DFT results

Crystal; Space group; System; Method; Remark; Average volume per atom [A^3/atom]; lab value
tetragonal BeHg3Te4; No. 121; -; DFT-HSE06; -; 31.5; -
tetragonal Au2AsPS8; No. 81; -; TM; -; 21.3; -
rhombohedral RbGdTe2; No. 166; -; DFT-r2SCAN; -; 38.3; -
tetragonal La2Fe2O3S2; No. 139; -2.4% strain applied along the [110] axis; DFT-PBEsol; -; 15.3; -
monoclinic Cu2HfSSe2; No. 12; -2.4% strain applied along the [010] axis; BEEF-vdW; -; 20.8; -
RuNiAl; Cmcm; -; DFT-PBEsol; -; 12.5; -
monoclinic ScAg5; No. 12; +1% equibiaxial strain in (010); DFT-PBEsol; -; 17.3; -
trigonal AuAgBr6; No. 149; -; DFT (LDA); -; 25.3; -
tetragonal Cr5Rh; No. 123; -; rMS-RPBEl; doubtful; 12.8; -
tetragonal Ti2Ge; No. 140; -; DFT (LDA); -; 15.3; -
monoclinic PbSbSe2I; No. 12; at 4.5 gigapascals; DFT-HSE06; -; 29.3; -
rhombohedral Hg2Cd3S4Te; No. 160; -; Stillinger-Weber (force field); -; 26.4; -
TaTiRu2; Pmma; -; DFT-PBEsol; -; 15.0; -
Ti3Co3Ge2Si; P-62m; -; PET-OMat-S (machine-learned potential); -; 13.5; -
Au2MnSiSe4; I-42m; -; MACE-MPA-0 (machine-learned potential); -; 24.8; -
Ti3Nb3Au2; R32; -; DFT-PBEsol; -; 16.6; -
PdS; P63/mmc; +1% biaxial strain in the (0001) plane; DFT (LDA); -; 15.6; unstrained PdS (P42/m): volume 17.08 Å³/atom (diffraction)
MnFe5Ga2; I4/mmm; -; DFT-PBEsol; -; 11.5; -
tetragonal Mn2RuAuSb2; No. 115; -; DFT (LDA); -; 19.0; -
monoclinic Cr2AlInSe6; No. 8; spin-restricted; r2SCAN+rVV10; -; 20.9; -
hexagonal KScS2; No. 194; -; SevenNet-l3i5 (machine-learned potential); -; 23.2; KScS2 (R-3m): volume 22.76 Å³/atom (292 K, diffraction)
Ga2B2N3P; R3m; -; rev-vdW-DF2; -; 10.3; -
VSi2C3; Cmc21; Cmc21 order with 56% unlike pairs; DFT-r2SCAN; -; 10.9; -
TaGe2; Pnma; +1% uniaxial strain along [100]; DFT-r2SCAN; -; 16.9; unstrained TaGe2 (P6222): volume 15.79 Å³/atom (diffraction)